Simulation summary

DFT-PBEsol predicts that a (101)-oriented surface of Y₅NiAu₄ [P4/mmm, No. 123] (thickness t = 3.4 Å) has a DOS within ~0.2 eV of EF of 1.366 states/eV per atom.
r²SCAN-L gives a two-dimensional (2D) nanosheet of ZrTiSe₂Te₂ a work function Φ of 5.06 eV.
vdW-DF-cx gives Cr₃₁Sb [I4̄m2, No. 119] a DOS within ~0.4 eV of EF of 0.896 states/eV per atom.
HSE06+D3(BJ) gives a Ta_Hf center (next to 3 Se and 3 Te) in Hf₃TiSe₄Te₄ [P3m1, No. 156] (1 out of 9) (remark: doubtful: it includes the strain energy of another functional's geometry) a substitution energy of 2.17 eV.
HSE06+D3(BJ) predicts that PtPd₃Te₄Se₄ [Cm, No. 8] has a DOS within ~0.4 eV of EF of 0.318 states/eV per atom.
DFT (r2SCAN) predicts that CdSbO₃ [R3, No. 146] has a V/N of 13.5 A^3/atom.
DFT-PBEsol predicts that CdZn₄O₅ [I4/mmm, No. 139] (remark: doubtful: it relaxed to a cell whose proportions differ from the given one's by over 8%) has a V/N of 10.5 A^3/atom.
hybrid DFT (HSE06) predicts that Pd substituting for Au (site 3 of 3) in La2Au4CuGa3 [P-4m2] (5% Pd) has a DOS within ~0.4 eV of EF of 0.435 states/eV per atom.
DFT-PBEsol gives YNiAu [P2₁/c, No. 14] (remark: without LO-TO splitting) an ω_max(Γ) of 267 cm^-1.
PET-OMat-S (machine-learned potential) predicts that a Ga_Al center (13-fold site) in Ti₆Pt₇Al₁₆ [Fm3̄m, No. 225] (1 out of 16) has a substitution energy of 0.58 eV.
hybrid DFT (HSE06) predicts that SrAgIn₂ [Cmcm, No. 63] has a DOS within ~0.4 eV of EF of 0.312 states/eV per atom.
DFT (r2SCAN) gives a Hf_Nb center in Nb₄Mo₅ [I4/mmm, No. 139] (1 out of 12) a lattice parameter a of 9.673 Å, a c of 3.205 Å, a ⟨dNN⟩ (dopant site, 14-fold coordination) of 3.009 Å and a relative change in volume per atom of 0.552 %.
hybrid DFT (HSE06) gives the (001) surface of AgNO3 [P21212] (10.2 Å film) a calculated bandgap of 4.14 eV.
PET-OMat-S (machine-learned potential) gives Ta₂W₃Mo₄ [P3̄m1, No. 164] a wavenumber of the lowest-lying optical phonon at the Brillouin zone centre (negative if imaginary) of 113.3 cm^-1.
DFT (r2SCAN) gives a (100)-oriented surface of FeAlO₄ [I4₁md, No. 109] (thickness t = 9.3 Å) (remark: not the ground state) a calculated bandgap of 0.00 eV.
hybrid DFT (HSE06) gives Nb₂VO₆ [C2/m, No. 12] an average distance between Nb and its 6 nearest neighbours of 2.015 Å.
TM gives NbW₇ [P4/mmm, No. 123] a DOS within ~0.4 eV of EF of 0.399 states/eV per atom.
DFT (LDA) gives Fe₄Pt₄Ni [I4/mmm, No. 139] a DOS within ~0.2 eV of EF of 1.084 states/eV per atom, a spin polarization around the Fermi energy of -49.18 % and a largest single-site spin moment (m_max) of 2.818 μB.
HSE12 predicts that a neutral V_C center in Zr₂AuC [P2₁/m, No. 11] (supercell size: 32 atoms) has a DOS within ~0.4 eV of EF of 0.399 states/eV per atom.
DFT-PBEsol predicts that a (0001) slab of MgFe₆Ge₄ (film thickness ~13 Å, plane indexed on the ordered lattice, Sn replacing the outermost Ge atoms) has an average nearest-neighbor distance of 2.476 Å, a thickness between the outermost atoms of 12.48 Å and a distance from a substituted site to the nearest host atom in the film of 2.717 Å.
MVS gives a (110)-oriented surface of AuAl [I4/mcm, No. 140] (thickness t = 12.3 Å) a work function Φ of 4.13 eV.
r²SCAN+rVV10 gives a F_O center in La₄MnOS₆ [P6₃mc, No. 186] (1 out of 4) (remark: not the ground state) a net spin magnetic moment per cell of 19 μB and a largest single-site spin moment (m_max) of 4.327 μB.
DFT (LDA) predicts that ScMn₂C₂ [Fddd, No. 70] has a calculated bandgap of 0.00 eV.
MACE-MPA-0 (machine-learned potential) predicts that Ca₃Pd₂ [P4/mbm, No. 127] has a wavenumber of the lowest-lying optical phonon at the Brillouin zone centre (negative if imaginary) of 62.15 cm^-1.
TM predicts that a (001)-oriented surface of TaRh [P2/m, No. 10] (thickness t = 4.5 Å) has a work function Φ of 4.72 eV.
hybrid DFT (HSE06) gives Ru substituting for Ti in C54 TiSi2 [Fddd] (1 in 12) a DOS within ~0.4 eV of EF of 0.229 states/eV per atom.
DFT (r2SCAN) predicts that a (100)-oriented surface of MgIrZn₂ [I4/mmm, No. 139] (thickness t = 5.7 Å) has an average nearest-neighbor distance of 2.650 Å, a film thickness t from the outermost nuclear positions of 3.899 Å and a shortest interatomic contact of 2.613 Å.
DFT-PBEsol predicts that YZnAl [P6̄2m, No. 189] has a DOS within ~0.4 eV of EF of 0.475 states/eV per atom.
HSE03 gives a (001)-oriented surface of foordite (SnNb₂O₆) (thickness t = 8.3 Å) an EA of 4.03 eV.
DFT-PBEsol gives a Ti_Si center in Zn₂SiO₄-II (1 out of 4) a calculated widest gap in the density of states around EF of 2.831 eV and a calculated energy gap between occupied and unoccupied states of 2.831 eV. Measurements on undoped Zn2SiO4 (willemite, R-3) find a band gap of 5.4 eV.
MACE-MPA-0 (machine-learned potential) predicts that TeO₂ [Fdd2, No. 43] (remark: doubtful: it relaxed to a cell whose proportions differ from the given one's by over 8%) has a V/N of 16.4 A^3/atom. Experiment gives TeO2 (P41212) a volume of 14.70 Å³/atom (diffraction).
DFT (r2SCAN) gives MgZn5SeTe5 [P1] a lattice parameter a of 4.294 Å, a cell length b of 7.058 Å and a c of 11.43 Å.